Computed values

Crystal & Space group & System & Theory & Remark & Result & measured \\
\hline
Ta2AgCu5 & P4/mmm & - & r²SCAN & - & ΔH$_f$ 0.18 eV per atom & - \\
rhombohedral Sr$_3$VPO$_8$ & R3m & - & r²SCAN+D3(BJ)-ATM & without LO-TO splitting & highest Γ-point phonon frequency 1036 cm^-1 & - \\
rhombohedral ordered MnHgS$_{0.5}$Te$_{1.5}$ & R3m & - & PBEsol & - & ΔH$_f$ -0.04 eV per atom & - \\
tetragonal NbV$_2$Pd$_3$ & P4/mmm & - & OFR2 & doubtful: it includes the strain energy of another functional's geometry & ΔH$_f$ -0.23 eV per atom & - \\
rhombohedral ordered AlP$_{0.6}$As$_{0.4}$ & R3m & - & evGW@r²SCAN & - & calculated E$_g$^dir 3.198 eV & - \\
tetragonal LaAuGa$_3$ & I4mm & - & AM05 & - & volume 20.0 Å³/atom & - \\
ScTi2Al4 & I4/mmm & - & r²SCAN & - & ΔH$_f$ -0.45 eV per atom & - \\
tetragonal TiNb$_3$C$_2$N$_2$ & I4/mmm & - & HSE06 & - & calculated band gap 0.00 eV & - \\
NbIn2 & P4/mmm & - & PBEsol & - & volume 21.1 Å³/atom & - \\
NbRuCo2 & P4/mmm & +3% shear strain between [001] and [110] & PBEsol & - & lowest q = 0 optical phonon frequency ν$_{opt}$ (minus sign if imaginary) 160.2 cm^-1 & - \\
trigonal WSeTe & P-3m1 & - & optB88-vdW & - & lowest q = 0 optical phonon frequency ν$_{opt}$ (minus sign if imaginary) 19.25 cm^-1 & - \\
CuHg2As2O8 & P-1 & - & r²SCAN & doubtful & directional harmonic mean hole mass ⟨1/m$_h$*⟩⁻¹ 3.208 m0 & - \\
rhombohedral PtTe & R-3m & -0.8% biaxial strain in the (0001) plane & optB88-vdW & - & electronic density of states near the Fermi level (within about 0.2 eV) 0.523 states/eV per atom; mean Fermi velocity ⟨v$_F$⟩ 7.003 10⁵ m/s; total energy per atom referenced to zero strain 1.174 meV/atom; ⟨σ$_∥$⟩ (tension positive) -1.088 GPa & - \\
tetragonal Mg$_2$CuAlSe$_4$ & I-42m & +1.5% biaxial strain in the (100) plane & r²SCAN & - & total energy per atom referenced to zero strain 2.046 meV/atom; ⟨σ$_∥$⟩ (tension positive) 0.903 GPa & - \\
Ba2OsBiO6 & R-3 & - & PBEsol & not the ground state & lowest q = 0 optical phonon frequency ν$_{opt}$ (minus sign if imaginary) 42.15 cm^-1 & - \\
rhombohedral Cs$_3$Rb$_2$AgSb$_2$ & R-3m & - & HSE06 & - & calculated E$_g$^dir 1.812 eV & - \\
hcp elemental magnesium & - & -1.2% uniaxial strain along [11-20] & EAM (force field) & - & volume 22.6 Å³/atom & unstrained Mg (P63/mmc): volume 23.24 Å³/atom (diffraction) \\
tetragonal MgNiSi & P4/nmm & - & LDA & - & ΔH$_f$ -0.45 eV per atom & - \\
triclinic AgZn$_3$InO$_5$ & P1 & - & MACE-MPA-0 (machine-learned potential) & - & ΔH$_f$ -1.33 eV per atom & - \\
rhombohedral SrAl$_2$SnO$_6$ & R3 & - & LDA & doubtful: it includes the strain energy of another functional's geometry & ΔH$_f$ -2.91 eV per atom & - \\
tetragonal BaCdTe$_2$ & I-4m2 & - & r²SCAN & - & directional harmonic mean hole mass ⟨1/m$_h$*⟩⁻¹ 0.299 m0; G$_{Hill}$ 15.41 GPa; VRH-averaged elastic modulus E 40.52 GPa; elastic stiffness coefficient c$_{11}$ 71.15 GPa; elastic stiffness coefficient c$_{12}$ 11.51 GPa & - \\
monoclinic Ca$_6$Te$_2$S$_3$Se & C2 & - & r²SCAN & - & mean Ca-site bond distance (CN = 6) 2.992 Å & - \\
tetragonal YScZn$_6$ & P4/mmm & - & MS0 & - & ΔH$_f$ -0.31 eV per atom & - \\
LaIrNi & P-6m2 & - & BLYP & - & calculated band gap 0.00 eV & - \\